Calculated properties

Q: What does DFT (PBEsol) give for intermetallic WMo2 (space group I4/mmm)?
A: The lattice constant a is 3.137 Å, the lattice constant c is 9.418 Å, the density is 13.47 g/cm³ and the mean distance to the nearest neighbour is 2.717 Å.

Task: estimate the r2SCAN meta-GGA result for TiNi2Sn (space group Fm-3m).
Answer: lattice constant a 6.070 Å, density 8.431 g/cm³ and mean distance to the nearest neighbour 2.629 Å
As measured, TiNi2Sn (Fm-3m) has a = 6.09 Å (L2_1) and a density of 8.35 g/cm³ (AlCu2Mn type, powder, X-ray density).

Q: What does DFT (PBEsol) give for C11b PdTi2 (-0.75% biaxial strain parallel to (001))?
A: The lattice constant a is 3.064 Å, the lattice constant c is 9.889 Å, the density is 7.230 g/cm³, the mean distance to the nearest neighbour is 2.708 Å, the shortest distance from Pd to its first shell of neighbours is 2.708 Å and the longest distance from Pd to its first shell of neighbours is 2.708 Å.
Experimentally, unstrained PdTi2 (MoSi2 type, I4/mmm) has a = 3.095 Å.

Q: What does DFT (PBEsol) give for rock-salt silver chloride (space group Fm-3m) (initially in the B1 phase)?
A: The lattice constant a is 5.449 Å, the density is 5.885 g/cm³, the mean distance to the nearest neighbour is 2.724 Å and the shortest distance from Ag to another atom is 2.724 Å.
Measurements on AgCl (Fm-3m) find a = 5.55 Å and a density of 5.56 g/cm³ (single crystal, 293 K).

Q: What does DFT (PBEsol) give for layered LCO (space group R-3m)?
A: The lattice constant a is 2.815 Å, the lattice constant c is 13.82 Å, the density is 5.143 g/cm³, the mean distance to the nearest neighbour is 1.952 Å, the shortest distance from O to its first shell of neighbours is 1.908 Å and the longest distance from O to its first shell of neighbours is 2.083 Å.
In the lab, it shows a = 2.817, c = 14.045 Å (layered rhombohedral) and a density of 5.1 g/cm³ (α-NaFeO2 type, theoretical (X-ray) density).

Task: estimate the DFT (PBEsol) result for rock-salt calcium sulfide (-0.8% biaxial strain parallel to (111)).
Answer: lattice constant a 5.613 Å, density 2.710 g/cm³, mean distance to the nearest neighbour 2.806 Å, shortest distance from S to its first shell of neighbours 2.806 Å, longest distance from S to its first shell of neighbours 2.806 Å and strain normal to the (111) plane 0.584 %
In experiments on unstrained CaS (Fm-3m), the density is 2.61 g/cm³. In experiments on unstrained CaS (NaCl type, Fm-3m), a = 5.695 Å (powder, 299 K, X-ray diffraction).

Q: What does DFT (PBEsol) give for Al2GaP2Sb (space group P3m1) (+3% uniaxial strain parallel to [0001])?
A: The lattice constant a is 3.993 Å, the lattice constant c is 10.16 Å, the density is 3.639 g/cm³, the mean distance to the nearest neighbour is 2.433 Å, the shortest distance from P to its first shell of neighbours is 2.386 Å and the longest distance from P to its first shell of neighbours is 2.431 Å.

Q: What does DFT (PBEsol) give for rock-salt strontium oxide (P = 12 GPa)?
A: The lattice constant a is 4.963 Å, the density is 5.629 g/cm³, the mean distance to the nearest neighbour is 2.482 Å, the shortest distance from O to its first shell of neighbours is 2.482 Å, the longest distance from O to its first shell of neighbours is 2.482 Å and the change in volume is -9.650 %.
When SrO (cubic, Fm-3m) at ambient pressure is measured, the density is 5.1 g/cm³ (298 K). When SrO (rocksalt, Fm-3m) at ambient pressure is measured, a = 5.16 Å (298 K).

Q: What does DFT (PBEsol) give for ordered Sc0.5In0.5N (space group R-3m)?
A: The lattice constant a is 3.237 Å, the lattice constant c is 31.41 Å, the density is 6.564 g/cm³ and the mean distance to the nearest neighbour is 2.268 Å.

Task: estimate the DFT (PBEsol) result for the zirconium platinum germanide ZrPtGe (space group F-43m) (P = 3 GPa).
Answer: lattice constant a 6.091 Å, density 10.55 g/cm³, mean distance to the nearest neighbour 2.638 Å, shortest distance from Zr to its first shell of neighbours 2.638 Å, longest distance from Zr to its first shell of neighbours 2.638 Å and change in volume -1.793 %

Q: What does DFT (PBEsol) give for AlBNAs (space group R3m)?
A: The lattice constant a is 3.252 Å, the lattice constant c is 16.26 Å, the density is 4.240 g/cm³, the mean distance to the nearest neighbour is 1.791 Å, the shortest distance from Al to its first shell of neighbours is 1.956 Å and the longest distance from Al to its first shell of neighbours is 1.956 Å.

Task: estimate the DFT (PBEsol) result for the gallium aluminum nitride Ga2AlN3 (space group P3m1).
Answer: lattice constant a 3.154 Å, lattice constant c 7.725 Å, density 5.200 g/cm³, mean distance to the nearest neighbour 1.919 Å, shortest distance from N to its first shell of neighbours 1.889 Å and longest distance from N to its first shell of neighbours 1.960 Å

Task: estimate the DFT (PBEsol) result for Heusler ZrCu2Al (space group Fm-3m).
Answer: lattice constant a 6.172 Å, density 6.931 g/cm³ and mean distance to the nearest neighbour 2.672 Å
In experiments on it, a = 6.216 Å.

Task: estimate the DFT (PBEsol) result for RbCl (space group R-3m).
Answer: lattice constant a 5.498 Å, lattice constant c 6.735 Å, density 3.417 g/cm³, mean distance to the nearest neighbour 3.367 Å and mean distance from Rb to its 8 nearest neighbours 3.367 Å
In the lab, RbCl (cubic, Fm-3m) shows a density of 2.76 g/cm³ (298 K).

Q: What does DFT (PBEsol) give for sodium titanium disulfide (space group R-3m)?
A: The lattice constant a is 3.474 Å, the lattice constant c is 20.08 Å, the density is 3.204 g/cm³ and the mean distance to the nearest neighbour is 2.539 Å.
Measurements on it find a = 3.469, c = 20.58 Å (diffraction).

Q: What does DFT (PBEsol) give for rock-salt scandium arsenide (space group Fm-3m)?
A: The lattice constant a is 5.417 Å, the density is 5.008 g/cm³, the mean distance to the nearest neighbour is 2.709 Å and the mean distance from Sc to its 6 nearest neighbours is 2.709 Å.
In the lab, ScAs (Fm-3m) shows a = 5.487 Å (NaCl type).